B2 TiCo, Ti-site Pd, 1 in 16 by DFT (r2SCAN) => a-axis lattice constant 2.980 Å, average nearest-neighbor distance at the 8-coordinate dopant site 2.688 Å, volumetric strain based on volume per atom -0.795 %
Pd₃Au₄Bi (I4/mmm), Pd-site Pt (next to 8 Au and 4 Pd), 1 in 15 by DFT (r2SCAN) => a-axis lattice constant 4.107 Å, cell length c 16.81 Å, average nearest-neighbor distance at the 12-coordinate dopant site 2.848 Å, volumetric strain based on volume per atom 0.038 %
CoAuSn₆ (R3̄), Au-site Pd, 1 in 4 by DFT (r2SCAN) => a-axis lattice constant 6.370 Å, cell length c 16.27 Å, average nearest-neighbor distance at the 6-coordinate dopant site 2.732 Å, volumetric strain based on volume per atom -0.541 %
YScInAl (P4mm) by DFT (r2SCAN) => a-axis lattice constant 3.558 Å, cell length c 7.208 Å
Y₃InO (P6₃/mmc), O-site Se, 1 in 6 by DFT (r2SCAN) => a-axis lattice constant 6.871 Å, cell length c 5.705 Å, average nearest-neighbor distance at the 6-coordinate dopant site 2.677 Å, volumetric strain based on volume per atom 4.576 %
A15 V₃Si (Pm3̄n), vanadium-site Cr, 16.7% Cr by DFT (r2SCAN) => a-axis lattice constant 4.641 Å, average nearest-neighbor distance at the 14-coordinate dopant site 2.692 Å, volumetric strain based on volume per atom -2.364 %
CaC₆ (P6₃/mmc), Ca-site La, 1 in 8 by DFT (r2SCAN) => a-axis lattice constant 4.325 Å, cell length c 9.055 Å, average nearest-neighbor distance at the 12-coordinate dopant site 2.754 Å, volumetric strain based on volume per atom 1.238 %
CrFe4Ir (F-43m) by DFT (PBEsol) (remark: doubtful) => a-axis lattice constant 6.498 Å
Ga₆AlAs₆Sb (R3m) by DFT (PBEsol) => a-axis lattice constant 4.051 Å, cell length c 69.47 Å
Au₄In₃Sb (Pmm2), Au-site Hg (next to 2 Au, 3 In and 4 Sb), 1 in 16 by DFT (r2SCAN) => a-axis lattice constant 3.941 Å, cell parameter along the b axis 4.136 Å, cell length c 10.71 Å, average nearest-neighbor distance at the 9-coordinate dopant site 3.084 Å, volumetric strain based on volume per atom 1.236 %
B2 FeAl, Fe-site Ta, 1 in 16 by DFT (PBEsol) => a-axis lattice constant 2.870 Å, average nearest-neighbor distance at the 8-coordinate dopant site 2.645 Å, volumetric strain based on volume per atom 2.606 %
LaH₂I (P3̄m1) by HSE06+D3 => a-axis lattice constant 4.087 Å, cell length c 11.51 Å
CeS₂ (P4/nmm), S-site Se (8-fold site), 1 in 16 by DFT (PBEsol) => a-axis lattice constant 3.996 Å, cell length c 7.623 Å, average nearest-neighbor distance at the 8-coordinate dopant site 2.827 Å, volumetric strain based on volume per atom 0.734 %
Sr₄CaO₅ (I4/m) by DFT (r2SCAN) => a-axis lattice constant 8.045 Å, cell length c 5.101 Å
FeCo₇Pt₈ (C2/m) by DFT (PBEsol) => a-axis lattice constant 8.256 Å, cell parameter along the b axis 3.770 Å, cell length c 13.46 Å
CuGa₃P₂Se₂ (P4̄m2), P-site Si, 25% Si by DFT (r2SCAN) => a-axis lattice constant 3.896 Å, cell length c 11.22 Å, average nearest-neighbor distance at the 4-coordinate dopant site 2.364 Å, volumetric strain based on volume per atom 1.305 %
MoSi2-type Cr₂Al, Cr-site Y, 1 in 18 by DFT (r2SCAN) => a-axis lattice constant 2.992 Å, cell length c 8.705 Å, average nearest-neighbor distance at the 4-coordinate dopant site 2.580 Å, volumetric strain based on volume per atom 5.189 %
Sr₅Ca₂ (C2/m) by DFT (r2SCAN) => a-axis lattice constant 13.25 Å, cell parameter along the b axis 5.919 Å, cell length c 9.498 Å
Cr₃CAs (Cmcm) by DFT (r2SCAN) (remark: not the ground state) => a-axis lattice constant 3.146 Å, cell parameter along the b axis 10.02 Å, cell length c 7.452 Å, density ρ 6.868 g cm⁻³, average nearest-neighbour interatomic distance 2.091 Å, minimum interatomic distance 1.940 Å
LaNbO4 (I41/a), Zn substituting for Nb, 1 in 10 by DFT (r2SCAN) => a-axis lattice constant 5.407 Å, cell length c 11.65 Å, average nearest-neighbor distance at the 4-coordinate dopant site 1.920 Å, volumetric strain based on volume per atom 0.227 %
Zr₆FeSi₂ (P31m), Si-site Pb, 1 in 6 by DFT (r2SCAN) => a-axis lattice constant 7.624 Å, cell length c 3.513 Å, average nearest-neighbor distance at the 9-coordinate dopant site 3.019 Å, volumetric strain based on volume per atom 2.472 %
NiCu₄Al₂ (R3m), Cu-site Pd (site 1 of 4), 6.25% Pd by DFT (r2SCAN) => a-axis lattice constant 2.656 Å, cell length c 42.52 Å, average nearest-neighbor distance at the 12-coordinate dopant site 2.623 Å, volumetric strain based on volume per atom 1.010 %
InGaPSb (I2₁2₁2₁) by DFT (r2SCAN) => a-axis lattice constant 5.988 Å, cell parameter along the b axis 6.010 Å, cell length c 12.01 Å
SnGe₅Si₂ (I4̄), Sn-site Pb, 1 in 5 by DFT (r2SCAN) => a-axis lattice constant 5.730 Å, cell length c 11.42 Å, average nearest-neighbor distance at the 4-coordinate dopant site 2.667 Å, volumetric strain based on volume per atom 0.419 %
Ba3Hg10In (C2/m), Au substituting for Hg (10-fold site), 1 in 20 by DFT (r2SCAN) => a-axis lattice constant 16.06 Å, cell parameter along the b axis 10.04 Å, cell length c 5.241 Å, average nearest-neighbor distance at the 10-coordinate dopant site 3.261 Å, volumetric strain based on volume per atom -0.658 %
double perovskite Sr₂AlNbO₆, Nb-site Sc, 1 in 4 by DFT (r2SCAN) => a-axis lattice constant 7.819 Å, average nearest-neighbor distance at the 6-coordinate dopant site 2.068 Å, volumetric strain based on volume per atom 1.164 %
BaCoO₂ (P3₁21) by DFT (r2SCAN) => a-axis lattice constant 5.854 Å, cell length c 6.748 Å; vs measured: a = 5.85, c = 6.73 Å (diffraction)
Hf2N2Se (Immm) by hybrid DFT (HSE06) => a-axis lattice constant 3.576 Å, cell parameter along the b axis 4.113 Å, cell length c 11.91 Å
RbNa₂Bi (Pmmn), Bi-site As, 12.5% As by hybrid DFT (HSE06) => a-axis lattice constant 5.441 Å, cell parameter along the b axis 7.231 Å, cell length c 7.705 Å, average nearest-neighbor distance at the 6-coordinate dopant site 3.077 Å, volumetric strain based on volume per atom -2.160 %
USbTe (P4/nmm), Te-site Bi, 1 in 8 by DFT (PBEsol) => a-axis lattice constant 4.253 Å, cell length c 8.814 Å, average nearest-neighbor distance at the 5-coordinate dopant site 3.146 Å, volumetric strain based on volume per atom 0.151 %
Co₂NiAg (P4/mmm) by DFT (PBEsol) => a-axis lattice constant 3.577 Å, cell length c 3.751 Å
MgAg2SiSSe3 (Cm), Br substituting for Se (site 1 of 2), 1 in 12 by hybrid DFT (HSE06) => a-axis lattice constant 8.188 Å, cell parameter along the b axis 8.055 Å, cell length c 7.209 Å, mean separation between the doped site and its nearest neighbour (NN) 2.490 Å, volumetric strain based on volume per atom 1.798 %